First-principles data

[EAM (force field)] (0001) W3Mo surface (space group R-3m, rhombohedral), 3.7 Å film: surface energy σ = 2.88 J m⁻²
[HSE06 hybrid DFT] MgZnSe2 (space group P63mc), (10-10) surface, 7.1 Å film: calculated direct band gap = 2.621 eV
[PET-MAD-S 1.6+D3(BJ) (machine-learned potential)] vacancy-ordered double perovskite Cs2SnCl6: E_form = -1.87 eV/atom
[DFT (PBEsol)] (11-20) MgSnAs2 surface (space group R3m, rhombohedral), 6.4 Å film (remark: doubtful): density of states N(E) averaged over approximately E_F ± 0.2 eV = 0.282 states/eV per atom
[DFT (PBEsol)] (010) fergusonite YNbO4 surface, 10.9 Å film: ionization energy = 7.12 eV
[DFT (PBE)] (010) SiGe surface (space group Amm2, orthorhombic), 13.9 Å film, hydrogen-capped: calculated direct band gap = 0.870 eV
[DFT (PBE)] MgZnO2 (space group Cmmm, orthorhombic): cell parameter a = 7.881 Å, lattice constant b = 7.887 Å, lattice constant c = 3.302 Å, ρ_calc = 3.937 g cm⁻³, mean nearest-neighbour (NN) spacing = 1.971 Å, Mg–neighbour distance averaged over the 4 closest atoms = 1.987 Å
[DFT (PBE)] ferroelectric LiTaO3 (space group R3c), (11-20) surface, 10.3 Å film: ionization energy = 6.67 eV
[HSEsol] (110) ZnTe surface, 13.1 Å film: calculated band gap = 2.33 eV [experimental value: bulk ZnTe (zinc blende, F-43m): band gap 2.25 eV]
[HSEsol] ZrTiO4 (space group Pmc2_1, orthorhombic), P_O center (next to 1 Ti and 2 Zr), 1 in 16 (remark: doubtful): calculated widest gap in the density of states around E_F = 1.683 eV [experimental value: undoped ZrTiO4 (alloy, Pbcn): band gap 3.65 eV (diffuse reflectance at room temperature)]
[DFT-LDA] WMoSe4 (space group P-6m2), neutral Mo vacancy, 24-atom cell, from the pure elements: energy of formation = 5.16 eV
[Stillinger-Weber (force field)] Cd3HgS2Se2 (space group Cm) (remark: without LO-TO splitting): highest Γ-point phonon frequency = 363 cm-1
[DFT (PBEsol)] (0001) h-BN-type MgO surface, 8.5 Å film: calculated band gap = 3.27 eV [experimental value: bulk MgO (rocksalt, Fm-3m): band gap 7.77 eV (300 K)]
[DFT (PBE)] (110) In2Si2O7 surface (space group C2/m, monoclinic), 10.5 Å film: mean nearest-neighbour (NN) spacing = 1.736 Å, film thickness (nucleus to nucleus) = 9.617 Å, minimum atomic pair distance r_min = 1.629 Å
[DFT-LDA] (001) ZrS surface (space group P4/nmm, tetragonal), 21.4 Å film: work function = 3.60 eV
[optB88-vdW] TaNb (space group Cmmm), (010) surface, 13.9 Å film: density of states N(E) averaged over approximately E_F ± 0.2 eV = 1.351 states/eV per atom
[DFT (PBEsol)] BeSe (space group P6_3mc, hexagonal), Vac_Be⁰ center, under -3% of biaxial strain in the (0001) plane, 36-atom cell: calculated widest gap in the density of states around E_F = 2.474 eV, calculated HOMO-LUMO gap = 0.000 eV [experimental value: undoped BeSe (F-43m): band gap 4.0 eV]
[RPBE+D3] LiAlO2 (space group P4_12_12, tetragonal), Vac_O⁰ center, 32-atom cell, from the pure elements (remark: doubtful: it includes the strain energy of another functional's geometry): energy of formation = 6.05 eV
[SCAN] (110) SrCaOsH6 surface (space group F-43m, cubic), 10.4 Å film: ionization energy = 4.09 eV
[PBE0@PBE] (110) cubic GaN surface, 8.0 Å film: electron affinity (EA) = 3.52 eV [experimental value: GaN (P63mc): electron affinity 4.1 eV (n-type)]
[DFT (PBE)] La2Au3Sb (space group Pmm2), neutral Au vacancy (next to 1 Au and 2 Sb), under +1% of biaxial strain in the (001) plane (on the ordered crystal's own axes), 24-atom cell, from the pure elements: energy of formation = 1.14 eV
[PET-OMat-S (machine-learned potential)] InGaTe2 (space group R-3m): mean atomic volume = 28.8 Å3/atom
[DFT-LDA] Al2InGaO6 (space group P-3m1, trigonal), O_i⁰ center, 30-atom cell, from the pure elements (remark: doubtful: it includes the strain energy of another functional's geometry): energy of formation = 0.78 eV
[WC] Pd2GeSi (space group Pmn21), (100) surface, 5.2 Å film (remark: doubtful: it includes the strain energy of another functional's geometry): surface energy σ = 1.46 J m⁻²
[SCAN] B20 RuSi: calculated band gap = 0.34 eV [experimental value: band gap 0.31 eV (activated resistivity)]
[r2SCAN meta-GGA] (100) HfNb3N4 surface (space group Imm2, orthorhombic), 7.5 Å film: work function = 4.00 eV
[SevenNet-l3i5+D3(BJ) (machine-learned potential)] ZrHf3O8 (space group Pmmm, orthorhombic), Vac_O⁰ center (site 4 of 4), 24-atom cell, from the pure elements: energy of formation = 7.42 eV
[HSE06@PBE] antifluorite Li2Te (space group Fm-3m), (111) surface, 3.7 Å film: calculated direct band gap = 3.750 eV
[DFT-LDA] MoAsF (space group R3m, rhombohedral), two-dimensional structure, 1 layer: calculated direct band gap = 1.548 eV
[DFT (PBE)] Cd5SSe2Te2 (space group R3m, rhombohedral), Sb_Te center (site 1 of 2), 25% Sb (remark: doubtful): net μ_spin per cell = 0.160 Bohr magnetons, max. atomic spin moment m_s = 0.056 Bohr magnetons
[PBE+D3(BJ)] Mo2S3Se (space group Pmn2_1, orthorhombic): cell parameter a = 3.180 Å, lattice constant b = 12.30 Å, lattice constant c = 5.502 Å
[DFT (PBE)] Ge (space group I4_1/amd, tetragonal): mean atomic volume = 23.9 Å3/atom [experimental value: Ge (Fd-3m): volume 22.63 Å³/atom (298 K, diffraction)]